{"compound": "MnAs₂", "space_group": "Pnnm", "method": "SevenNet-0 (machine-learned potential)", "volume [Å³/atom]": 16}
{"compound": "Rb₂BaThTe₄", "space_group": "P2/m", "method": "r2SCAN", "volume [Å³/atom]": 43}
{"compound": "HfCu3", "space_group": "Pm-3m", "system": "on the lattice of VCu3", "method": "rVV10", "remark": "without LO-TO splitting", "highest zone-center phonon frequency [cm-1]": 237}
{"compound": "Zr₆CN₅", "space_group": "P4/mmm", "method": "r2SCAN+rVV10", "volume [Å³/atom]": 12}
{"compound": "Ga5PAs3Sb", "space_group": "R3m", "system": "+2.25% uniaxial strain along [11-20]", "method": "r2SCAN", "energy relative to the unstrained cell [meV/atom]": 4.072, "uniaxial stress, positive in tension [GPa]": 2.426}
{"compound": "La₃Y₂LuSb₃As₃", "space_group": "Cm", "method": "r2SCAN", "volume [Å³/atom]": 29}
{"compound": "CuNb₂Sb₃", "space_group": "P-4m2", "method": "r2SCAN", "density [g/cm³]": 8.576, "mean distance to the nearest neighbour [Å]": 2.791, "lattice constant a [Å]": 3.765, "lattice constant c [Å]": 8.397, "mean distance from the Nb site to its 9 nearest neighbours [Å]": 2.883}
{"compound": "Ga₅AlN₄P₂", "space_group": "P3m1", "method": "PBEsol", "lowest optical phonon at the zone centre (negative if imaginary) [cm⁻¹]": 51.61}
{"compound": "HgSbAs", "space_group": "R3m", "method": "HSE06", "density of states within about 0.4 eV of the Fermi level [states/eV per atom]": 0.274}
{"compound": "WNbRuCu", "space_group": "P2/m", "method": "PBEsol", "lowest optical phonon at the zone centre (negative if imaginary) [cm⁻¹]": 72.71}
{"compound": "BiTeCl", "space_group": "P6₃mc", "method": "vdW-DF-cx", "calculated band gap [eV]": 1.1, "experiment": "band gap 0.77 eV (an absorption edge that doping may raise slightly, at 5 K, by infrared transmission, on thin flakes)"}
{"compound": "WAlO₄", "space_group": "C2/m", "system": "biaxially strained by -1% in the (010) plane", "method": "r2SCAN", "remark": "without LO-TO splitting", "highest zone-center phonon frequency [cm-1]": 918}